Calculated properties

According to MS2, Zn2AgSc (F-43m) has a volume of 16.4 Å³ per atom.

At the r2SCAN level, LiAg2BiCl6 (R3) (remark: without LO-TO splitting) shows a highest zone-center phonon of 254 cm⁻¹.

At the TM level, In3GaP3As (Pm) (-2.25% biaxial strain in the (001) plane) (remark: doubtful: the cell isn't fully relaxed) shows a volume of 23.9 Å³ per atom.

At the PBEsol level, MoTi2HfN4 (P3m1) shows a calculated band gap of 0.00 eV.

According to rigid-ion Morse (force field), Ruddlesden-Popper ZrBa2O4 (I4/mmm) ((001)-plane biaxial strain: -1.5%) (remark: without LO-TO splitting) has a highest zone-center phonon of 941 cm⁻¹.

At the r2SCAN level, zinc aluminate (Imma) shows a volume of 9.5 Å³ per atom. When ZnAl2O4 (Fd-3m) is measured, the volume is 9.44 Å³/atom (diffraction).

At the HISS level, ilmenite-type zinc metatitanate (R-3) shows a calculated smallest direct gap of 5.699 eV. In experiments on it, the band gap is 3.1 eV.

At the PBEsol level, K2HOCl (P2_1/m) (remark: doubtful) shows a hole mass (harmonic mean over directions) of 3.028 m_e.

According to r2SCAN+D3(BJ), TaBiSrBaO6 (Cm) (remark: doubtful: it includes the strain energy of another functional's geometry) has a formation energy of -2.81 eV per atom.

At the PET-OMat-S (machine-learned potential) level, InIr2Sc (P4/mmm) shows a formation energy of -0.63 eV per atom.

At the r2SCAN level, Zn4MgS3Se2 (R3m) (under uniaxial strain of +1.2% in the [1-100] direction) shows a volume of 21.5 Å³ per atom.

At the mBEEF level, PtSbTe (Pmn2_1) shows a density of states within about 0.2 eV of the Fermi level of 0.500 states/eV per atom.

At the PET-MAD-S 1.6+D3(BJ) (machine-learned potential) level, ZnBa2As2 (Ibam) shows a volume of 29.9 Å³ per atom. When it is measured, the volume is 30.14 Å³/atom (200 K, diffraction).

At the PBEsol level, Ca2IrCuC (P4/mmm) shows a formation energy of -0.12 eV per atom.

According to HSE06, In2CuLiTe4 (I-42m) has a formation energy of -0.59 eV per atom.

At the HSE06 level, Sn5SSe2Te2 (R3m) (in the Pb5SSe2Te2 lattice) shows a calculated band gap of 0.51 eV.

According to r2SCAN, NbRb2Cl3F (Immm) (remark: without LO-TO splitting) has a highest zone-center phonon of 413 cm⁻¹.

According to vdW-DF3-opt1, Hf3S2Se2Te2 (P3m1) has a density of states within about 0.2 eV of the Fermi level of 0.236 states/eV per atom.

According to r2SCAN, SnPbSe2 (Pmmn) has a volume of 28.4 Å³ per atom.

According to rVV10, Mo3NbSe2Te6 (P3m1) has a density of states within about 0.4 eV of the Fermi level of 0.342 states/eV per atom, a spin polarisation near the Fermi level of -3.85 %, a shear modulus (Hill average) of 24.88 GPa, a Young's modulus (Hill average) of 62.08 GPa, an elastic constant C11 of 116.7 GPa and an elastic constant C12 of 32.64 GPa.

At the r2SCAN level, TiTa2Mo (F-43m) (on the lattice of TiV2Mo) shows a mean distance to the nearest neighbour of 2.664 Å and a mean distance from the Ta site to its 8 nearest neighbours of 2.664 Å.

At the rSCAN level, TiTaWCu (F-43m) shows a volume of 15.6 Å³ per atom.

At the LAK level, Bi2BeCs4 (R-3m) shows a hole mass (harmonic mean over directions) of 1.225 m_e.

According to r2SCAN, Ti2N (P-3m1) has a lowest optical phonon at the zone centre (negative if imaginary) of 197.9 cm⁻¹.